DFT results

Sb2SeTe2 (space group Cm) was studied in HSE06@PBE, where its calculated band gap equals 0.31 eV. Experimentally, Sb2SeTe2 (alloy, R-3m) has a band gap of 0.38 eV (4.2 K, infrared transmission).
Within LAK, Hf<sub>2</sub>SnSiO<sub>8</sub> (space group No. 119) is found to have a calculated band gap of 4.35 eV.
Cs2SnBr5Cl (space group I4mm) was studied in GGA-PBEsol, where its calculated band gap equals 1.35 eV.
The (001) surface of K2NiF4-type Ba<sub>2</sub>PbO<sub>4</sub> (film thickness 20.1 Å) was studied in r²SCAN, where its calculated band gap equals 1.46 eV. Measurements on bulk Ba2PbO4 (I4/mmm) find a band gap of 1.45 eV (powder, diffuse reflectance).
An atomically thin sheet of ordered GeS<sub>1.4</sub>Se<sub>0.6</sub> was studied in HSE03, where its calculated band gap equals 0.59 eV.
WMoSeTe<sub>3</sub> (space group No. 44) was studied in rev-vdW-DF2, where its calculated band gap equals 0.61 eV.
Within GGA-PBEsol, the (0001) surface of Ti<sub>3</sub>AgS<sub>3</sub> (space group No. 194) (film thickness 8.9 Å) is found to have a calculated band gap of 0.00 eV.
An atomically thin sheet of SnHfO<sub>3</sub> (space group No. 148) (2-layer stack) was studied in HSE06@PBE, where its calculated band gap equals 3.33 eV.
Within PBE0, an atomically thin sheet of SnBiSbTe<sub>4</sub> (space group No. 160) (1-layer) is found to have a calculated band gap of 1.48 eV.
Within WC, Li3In (space group Fm-3m) is found to have a calculated band gap of 0.00 eV.
ordered Al<sub>0.75</sub>Ga<sub>0.25</sub>N (space group No. 8) was studied in GGA-PBE, where its calculated band gap equals 3.34 eV. Measurements on Al0.75Ga0.25N (alloy, P63mc) find a band gap of 5.2 eV (film, doped, 295 K, photoluminescence).
A sheet of ZrSn3S8 (space group C2/m) (1 layer) was studied in PBE0@PBE, where its calculated band gap equals 2.50 eV.
The (100) surface of alpha-WP<sub>2</sub> (film thickness 11.2 Å) was studied in rev-vdW-DF2, where its calculated band gap equals 0.00 eV. In the lab, bulk WP2 (Cmc21) shows a band gap of 0 eV (a metal, no gap).
Within rSCAN, rock-salt PbSe (space group No. 225) is found to have a calculated band gap of 0.64 eV. In experiments on it, the band gap is 0.27 eV (powder, diffuse reflectance).
Within HSE, 1T-PtS<sub>2</sub> (space group No. 164) is found to have a calculated band gap of 1.17 eV. Experimentally, it has a band gap of 0.95 eV (layer-type structure).
ordered Mg<sub>0.5</sub>Zn<sub>0.5</sub>O (space group No. 65) was studied in HSE03, where its calculated band gap equals 3.41 eV. When Mg0.5Zn0.5O (alloy) is measured, the band gap is 4.5 eV (film).
Within HSE06@PBE, an atomically thin sheet of BiSbSe<sub>2</sub>Te (space group No. 160) (1-layer) is found to have a calculated band gap of 1.36 eV. When bulk BiSbSe2Te (alloy, R-3m) is measured, the band gap is 0.26 eV (5 K, onset of infrared transmittance).
Within HSE03, YScN<sub>2</sub> (space group No. 123) is found to have a calculated band gap of 0.75 eV.
The (10-10) surface of Li<sub>2</sub>SnF<sub>6</sub> (space group No. 162) (film thickness 8.7 Å) was studied in r²SCAN, where its calculated band gap equals 6.51 eV.
A sheet of In4Se3S (space group Pmn21) (2 layers) was studied in RPBE+D3, where its calculated band gap equals 1.25 eV.
Within r²SCAN, the (10-10) surface of InGa<sub>5</sub>P<sub>3</sub>As<sub>3</sub> (space group No. 157) (film thickness 18.1 Å) is found to have a calculated band gap of 1.33 eV.
Within GGA-PBEsol, In<sub>3</sub>AlGa<sub>2</sub>Zn<sub>3</sub>O<sub>12</sub> (space group No. 8) is found to have a calculated band gap of 1.23 eV.
Within r²SCAN, W<sub>2</sub>CrMoO<sub>12</sub> (space group No. 25) is found to have a calculated band gap of 0.00 eV.
Within HSE06@PBE, the (100) surface of ordered Ge<sub>0.25</sub>Si<sub>0.75</sub> (space group No. 31) (film thickness: 5.9 Å, termination: H) is found to have a calculated band gap of 2.85 eV.